Calculated properties

Compound, Space group, Theory, Calculated band-gap energy [eV], experimental value
KNb₃O₈ (potassium triniobate), #63, r2SCANh, 4.0, band gap 3.7 eV (powder)